Computed values

Within PBE0@PBE, quartz-type aluminum arsenate ((0001) biaxial strain, ε = +4.5%) is found to have a computed smallest direct gap of 6.713 eV.
zirconium diselenide (ZrSe<sub>2</sub>) in P-3m1 was studied in DFT (LDA), where its VRH shear modulus G equals 26.27 GPa, its polycrystalline Young's modulus (Hill) equals 63.62 GPa, its elastic tensor component C<sub>11</sub> equals 117.8 GPa, its elastic tensor component C<sub>12</sub> equals 23.85 GPa, its elastic tensor component C<sub>13</sub> equals 9.54 GPa and its elastic tensor component C<sub>33</sub> equals 46.27 GPa.
LiHS in Ama2 was studied in PW91, where its average electronic part of the relative permittivity equals 3.187 and its static refractive index n(0) averaged over directions equals 1.785.
Measurements on GaN (wurtzite, P63mc) at ambient pressure find a band gap of 3.42 eV. Within DFT-PBE, wurtzite gallium nitride (P = 10 GPa) is found to have a computed bandgap energy of 2.06 eV.
In experiments on Ba3 In2 O6 (I4/mmm), the band gap is 2.8 eV (tetragonal, powder). Within DFT-PBE, Ba3 In2 O6 in I4/mmm is found to have a computed bandgap energy of 0.99 eV.
Al2 O6 Sc1 Y1 in Imm2 was studied in MACE-MPA-0 (machine-learned potential), where its formation energy equals -3.38 eV/atom.
zinc-blende Si<sub>0.5</sub>Ge<sub>0.5</sub> ((110) biaxial strain, ε = +1.6%) was studied in DFT-PBEsol, where its lowest Γ-point phonon frequency excluding acoustic modes (imaginary reported as negative) equals 391.5 cm-1.
Within LAK, Pd2BiAs in P-6m2 (remark: doubtful: it relaxed to a cell whose proportions differ from the given one's by over 8%) is found to have an atomic volume of 21.8 Å3/atom.